Calculated properties

Within r2SCAN+rVV10, the reaction C4H9S* → C4H8 + S* + H* at a full inhibitor layer of butanethiol (bound by BuSH + OH* → C4H9S* + H2O; 5.2 per nm²) on a-InGaZnO$_{4}$ with a surface OH coverage of 6.9 per nm² (A = 1.16 nm² per cell) (remark: one patch of a glass that a learned potential made; other bonds change too; the slab has a lower form) is found to have a final-state (FS) bond length of the new H–O bond of 0.96 Å.
Within r2SCAN+rVV10 with HSE06 band edges, Cr on Al's site in In3AlAs4 [P-43m] (an ordered alloy, with the pure elements as reservoirs) (remark: not checked against measurements) is found to have a ΔH$_{f}$ (E$_{F}$ = E$_{VBM}$ + E$_{g}$/2) of 1.80 eV and a preferred defect charge q with the electron chemical potential at mid-gap of 0.00 e.
a vacuum-separated HfO$_{2}$ (111) slab containing 4 cation planes and constructed from the non-centrosymmetric orthorhombic structure (space group Pca2_1) (polar axis [001], no adsorbates) was studied in one-shot HSE06 on r2SCAN+rVV10 orbitals and geometries (remark: not checked against measurements), where its polymorph energy of the bulk from which the slab was cut, measured from the monoclinic (P21/c) bulk equals 71.9 meV per cation.
Within r2SCAN+rVV10, the reaction Si-C + H2S → Si-SH + H-C of one molecule with one Si-C bond in hydrogenated a-SiCN containing 39 atom % H (Si$_{36}$N$_{22}$C$_{28}$H$_{54}$ supercell) (for one 1.92 Å Si–C bond selected for low transition-state energy, attacked Si coordinated by 2 N and 2 C, leaving C by 1 H and 3 Si, at 93°, 102° and 146° to the breaking bond) (remark: this method missed its lab check on reaction energies; the glass is a bond-switching model) is found to have a Gibbs free energy of reaction at 25 °C with each gas at 1 bar of 0.07 eV, a Gibbs free energy of reaction at 400 °C with each gas at 1 bar of 0.71 eV and a Gibbs free energy of reaction at 900 °C with each gas at 1 bar of 1.52 eV.
ZrCo$_{3}$B$_{2}$ [P6/mmm] was studied in PBEsol (remark: the lattice has imaginary phonons at 295 K in one or more functionals), where its lattice parameter a equals 4.807 Å and its c-axis length equals 3.0062 Å. In the lab, it shows a = 4.863, c = 3.043 Å (diffraction).
Within r2SCAN molecular dynamics, one impact of a neutral 15 eV Ar atom on rearranged form of amorphous SiO2 with F (incident along the normal, aimed at a point 0.1 Å from the highest Si atom, on a line that passes 0.89 Å from F 0.8 Å above the top and 0.10 Å from Si 0.4 Å below the top, slab at 0 K, depths below the host's highest atom, negative above it) (remark: the total energy wasn't well conserved; one trajectory, not a mean; a learned potential made the glass) is found to have a substrate kinetic energy E$_{k}$ at 1.3 fs of 0.00 eV, a substrate kinetic energy E$_{k}$ at 8.9 fs of 0.00 eV, a substrate kinetic energy E$_{k}$ at 16.7 fs of 0.08 eV, a substrate kinetic energy E$_{k}$ at 25.5 fs of 2.75 eV, a substrate kinetic energy E$_{k}$ at 39.3 fs of 6.77 eV and a substrate kinetic energy E$_{k}$ at 65.9 fs of 4.17 eV.
N,N-dimethylaniline adsorbed on clean (0001) facet of Ru (1.01 nm² slab cell, gas phase at 10 Pa) was studied in transition-state theory on optB88-vdW//r2SCAN+rVV10 (remark: not checked against measurements), where its lg θ$_{eq}$ for molecular adsorption at 250 °C, with no reactions considered equals 0.0.
Lu2Au2In [P4/mbm] (r2SCAN structure) was studied in HSE06, where its mean Fermi velocity v$_{F}$ equals 7.08 ×10⁵ m/s.